Co3NiSi8 in Pm-3m, +4.5% biaxial strain in the (110) plane
functional: PET-OMAD-S (machine-learned potential)
mean atomic volume: 13.1 A^3/atom

Pt3Zn in P4/mmm
functional: LDA
mean atomic volume: 14.1 A^3/atom
observed: Pt3Zn (Pm-3m): volume = 14.75 Å³/atom (diffraction)

Pb4SSe2Te in R3m, no. 160, -1.5% (11-20) biaxial strain
functional: PET-OMat-S (machine-learned potential)
mean atomic volume: 30.0 A^3/atom

ordered CdS0.5Se0.5 in P3m1, no. 156
functional: r²SCAN
mean atomic volume: 27.2 A^3/atom

SrLu2S2H4 in I4/mmm, +0.5% uniaxial strain along [100]
functional: HSE06
mean atomic volume: 14.7 A^3/atom

cesium potassium gold arsenide (CsKAuAs) in Ama2, no. 40
functional: HSEsol+SOC
mean atomic volume: 32.5 A^3/atom

rubidium magnesium rhodium hydride (RbMgRhH6) in F-43m, no. 216
functional: mBEEF
mean atomic volume: 11.8 A^3/atom

BeZn3Te4 in P-43m, -3% biaxial strain in the (001) plane
functional: r²SCAN
mean atomic volume: 26.2 A^3/atom

ScAgGa intermetallic in P-6m2, no. 187, under uniaxial strain of -0.75% in the [1-100] direction
functional: LDA
mean atomic volume: 17.2 A^3/atom

NaLi2Sb in R3m
functional: LDA
mean atomic volume: 23.1 A^3/atom

Ti2WNi intermetallic in Fm-3m, no. 225, under uniaxial strain of +0.5% in the [001] direction
functional: EAM (force field)
mean atomic volume: 15.8 A^3/atom

Zr4N3O in Cmmm
functional: HSE06
mean atomic volume: 11.9 A^3/atom